At the PBE+D3 level, Va_Sb⁰ (next to 1 S and 5 Te) in a sheet of Sb4S3Te3 (20-atom supercell, referenced to the pure elements) (remark: doubtful: it includes the strain energy of another functional's geometry) shows a defect formation energy of 1.0 eV.

According to SevenNet-0 (machine-learned potential), Va_As⁰ (site 2 of 2) in Ga4PAs3 [I-42m] (32-atom supercell, referenced to the pure elements) has a defect formation energy of 2.6 eV.

According to PBEsol, Li8Cd4SnPd3 [Pm-3m] has a formation energy of -0.3 eV/atom.

At the PBEsol level, In_Zr in Ba2ZrSnO6 [P4/mmm] (on 1 of 4 sublattice sites) (remark: doubtful) shows a net spin magnetic moment per cell of 0.321 Bohr magnetons and a highest spin moment of any atom of 0.029 Bohr magnetons.

According to r²SCANh, AgAlTe2 [I-42d] has a calculated maximum bandgap in the neighbourhood of the Fermi energy of 2.181 eV and a calculated gap between the highest occupied and lowest unoccupied levels of 2.181 eV. Experimentally, it has a band gap of 2.2 eV (chalcopyrite).

According to r2SCAN, the (100) surface of Si3C2Ge [Imm2] (6.4 Å film) has an electron affinity of 4.8 eV.

According to r2SCAN, SnGe2CSi8 [C2] has an average distance from Sn to its 4 nearest neighbors of 2.492 Å and an average distance from C to its 4 nearest neighbors of 2.008 Å.

According to PBEsol, O_N in wurtzite AlN [P6_3mc] (O doping level: 6.25%) has an a-axis lattice constant of 3.119 Å, a lattice constant c of 5.017 Å, a mean distance between the dopant and its 4 nearest neighbours of 1.956 Å and a change in cell volume per atom of 1.004 %.

At the PBEsol level, the (001) Ta2V surface [Fmmm] (slab thickness = 6.6 Å) shows an electronic density of states near the Fermi level (within about 0.2 eV) of 1.299 states/eV per atom.

According to r2SCAN, Au8PbGe3 [P-4m2] has an electronic density of states near the Fermi level (within about 0.4 eV) of 0.369 states/eV per atom.

At the PBE level, Ge2COS [Cc] shows a formation energy of -0.2 eV/atom.

According to PBE, the (010) surface of M-YTaO4 [C2/c] (5.5 Å film) has an average distance from each atom to its closest neighbor of 1.923 Å, a height difference between the highest and lowest nuclei in the film of 4.724 Å and a minimum interatomic distance of 1.866 Å.

According to PBE, Pt2GaSb [Pmn2_1] has an electronic density of states near the Fermi level (within about 0.2 eV) of 0.257 states/eV per atom.

According to PET-OMat-S (machine-learned potential), SnGe3Se2Te2 [Cm] has a formation energy of -0.2 eV/atom.

At the LDA level, the (11-20) ilmenite-type MgGeO3 surface (slab thickness = 7.4 Å) (remark: doubtful: it includes the strain energy of another functional's geometry) shows a surface energy of 1.8 J/m².

At the PBEsol level, PbSiGe2 [P3m1] shows a formation energy of 0.3 eV/atom.

According to MACE-MPA-0 (machine-learned potential), the (100) Fe5Ni surface [Cmmm] (slab thickness = 6.0 Å) has a surface energy of 2.3 J/m².

At the HSE06@PBE level, the (001) Al4GeO8 surface [C2/m] (slab thickness = 7.6 Å) shows a calculated E_g^dir of 3.700 eV.

At the HSE06@PBE level, the (110) Cs2SiF6 surface [Fm-3m] (slab thickness = 6.3 Å) shows a calculated band gap of 8.4 eV.

At the PBE+D3(BJ) level, the (001) alpha-LaC2 surface (slab thickness = 13.1 Å) shows a workfunction of 4.0 eV.

At the PBEsol level, MgScGe2 [Amm2] shows an a-axis lattice constant of 3.746 Å, a unit-cell parameter b of 4.041 Å, a lattice constant c of 9.974 Å, a calculated density of 4.719 g/cm^3, an average distance from each atom to its closest neighbor of 2.665 Å and a minimum interatomic distance of 2.598 Å.

According to PET-MAD-S 1.6 (machine-learned potential), Va_Ga⁰ (site 1 of 2) in Ga2AlSb3 [P3m1] (24-atom supercell, referenced to the pure elements) has a defect formation energy of 2.5 eV.

At the PBEsol level, the (110) surface of chalcopyrite CuAlSe2 [I-42d] (7.9 Å film) shows a surface energy of 0.5 J/m².

At the optB88-vdW level, BaNCSCl [P21/m] shows a mean atomic volume of 23 Å³/atom. Measurements on it find a volume of 23.32 Å³/atom (diffraction).